Computed values

compound	space group	system	method	remark	result	observed
Cd1 O4 Sn2 Zn1	Pm	-	r²SCAN	-	directional harmonic mean hole mass ⟨1/m_h*⟩⁻¹ 0.689 m_0	-
Al2 Ca1 Ni3	P6/mmm	-	r²SCAN	-	DOS near E_F (about ±0.2 eV) 0.317 states/eV per atom; direction-averaged Drude plasma frequency 4.987 eV; ab-plane unscreened plasma frequency 2.694 eV; Drude plasma frequency for light polarized along c 7.751 eV; directionally averaged resistivity–mean free path product 14.60 10⁻¹⁶ Ω m²; basal-plane ρλ 37.16 10⁻¹⁶ Ω m²	-
Cu1 Hf1 Pd1 Sn1	F-43m	-	r²SCAN	-	calculated band-gap energy 0.00 eV	-
cobalt digermanide	Fm-3m	-	mBEEF	doubtful: it includes the strain energy of another functional's geometry	E_form -0.18 eV atom⁻¹	-
ZnLaSn	P4/nmm	on the lattice of MgLaSn	HSE06	-	calculated band-gap energy 0.00 eV	-
magnesium metasilicate	C2/m	-	r²SCAN	-	effective mass of electrons 0.44 m_0	-
antifluorite potassium sulfide	-	under uniaxial strain of +1% in the [111] direction	PBEsol	-	volume 33.1 Å³ per atom	unstrained K2S (Fm-3m): volume = 33.65 Å³/atom (diffraction)
V4AuC2P	P-6m2	-	PET-OMat-S (machine-learned potential)	-	lowest optical phonon frequency at Γ (imaginary shown as negative) 72.66 cm^-1	-
Ca1 Cd1 O2	R-3m	-	LAK	-	calculated E_g^dir 2.957 eV	Cd0.5Ca0.5O (alloy, Fm-3m): optical gap = 2.83 eV
Mg2SnGeO6	C2/m	-	r²SCAN+D3(BJ)	-	volume 9.9 Å³ per atom	-
Cs3RbAuI2Cl	Pm	-	PET-OMat-S (machine-learned potential)	-	volume 52.1 Å³ per atom	-
sodium bismuth titanate	Imm2	-	PBEsol	doubtful	effective mass of electrons 0.91 m_0	-
Be2 Cd3 S1 Te4	Imm2	under 4 GPa pressure	PBEsol	-	volume 24.9 Å³ per atom	-
Ga1 In1 Mg5	P4/mmm	-	PBEsol	-	lowest optical phonon frequency at Γ (imaginary shown as negative) 90.28 cm^-1; ρ_ab (phonon-limited, 300 K) 9.361 μΩ·cm; 300 K lattice-scattering resistivity along c 8.585 μΩ·cm; electron-phonon coupling constant λ 0.354; mean free path l_e of conduction electrons at room temperature 14.49 nm	-
Nb1 Ni1 Si1	P6₃mc	-	PBEsol	-	elastic stiffness coefficient c33 275.6 GPa; elastic stiffness coefficient c44 104.6 GPa; direction-averaged Drude plasma frequency 2.434 eV; ab-plane unscreened plasma frequency 1.729 eV; Drude plasma frequency for light polarized along c 3.434 eV; directionally averaged resistivity–mean free path product 19.54 10⁻¹⁶ Ω m²	-
Hf1 Mg1 Pd1	P4/nmm	-	HSE06	-	volume 18.6 Å³ per atom	-
Sr5Se4Te	Immm	-	r²SCAN	-	ε(0) 10.9	-
Cu1 Si1 Zn1	F-43m	using the AuCuSi cell parameters	r²SCAN+D3(BJ)	-	DOS near E_F (about ±0.2 eV) 0.306 states/eV per atom; mean magnitude of the group velocity on the Fermi surface 10.58 10⁵ m/s	-
Fr1 I2 K2 O1 Rb1	I4mm	-	PBEsol	-	calculated E_g^dir 1.303 eV	-
diplatinum silicide	Fm-3m	-	LDA	-	lowest optical phonon frequency at Γ (imaginary shown as negative) 166.2 cm^-1	-
Pd1 Te4 Ti1	P-3m1	using the PtPdTe₄ cell parameters	PBEsol+SOC	doubtful: the average over energy may be far from the value at the Fermi level itself, and can even change the other way	DOS near E_F (about ±0.2 eV) 0.624 states/eV per atom	-
Ag2 Cd1 Se1 Si1 Te3	Cm	under biaxial strain of -3.6% in the (100) plane, other dimensions fixed	HSE06	without LO-TO splitting	highest-frequency Γ mode without LO–TO splitting 417 cm^-1	-
Cu1 Ga1 Mg1 Sr1	R3m	-	HSE06	-	E_form -0.19 eV atom⁻¹	-
In2 S2 Te1	I4₁md	-	LDA	-	effective mass of electrons 0.19 m_0	-
Au1 Ca1 Cu1 La1	Amm2	-	PBEsol	-	volume 24.6 Å³ per atom	-
LiYCl4	C2/m	+2% uniaxial strain along [010]	r²SCAN+D3(BJ)-ATM	-	strain energy per atom 1.522 meV per atom; applied uniaxial stress (σ > 0 for tension) 0.964 GPa	-
ordered Ge₀.₅Si₀.₅C	P-4m2	+2.4% (001) biaxial strain	PET-OMAD-S (machine-learned potential)	-	lattice thermal conductivity at room temperature, averaged over x, y and z 185.1 W/m·K; κ_lat ⊥ c at room temperature 198.6 W/m·K; phonon thermal conductivity along the c-axis at room temperature 158.2 W/m·K; average lattice thermal conductivity of the isotopically pure crystal at room temperature 276.0 W/m·K	-
Pb1 Se3 Te1 Zn3	Pm	-	HSE06	-	volume 27.4 Å³ per atom	-
Mg1 Sc2 Zr1	P4/mmm	-	HSE06	-	bulk modulus 60 GPa	-
Ag1 Bi1 Mg1	P6₃mc	-	HSE06	-	elastic stiffness coefficient c33 82.58 GPa; elastic stiffness coefficient c44 9.10 GPa; Poisson's ratio from the Hill-averaged bulk and shear moduli 0.415; polycrystalline P-wave velocity 2.949 km s⁻¹; S-wave velocity of the polycrystalline material 1.126 km s⁻¹; Θ_D (elastic) 130.8 K	-
Mg2 Pb1 Sb4 Si1	I-4	under biaxial strain of +1.6% in the (001) plane, other dimensions fixed	vdW-DF2	-	calculated band-gap energy 0.00 eV	-
Al1 Mg1 Pt6	P4/mmm	-	r²SCAN	-	unit-cell edge length a 3.911 Å; lattice parameter c 7.807 Å; density 16.99 g cm⁻³; average nearest-neighbor distance 2.741 Å	-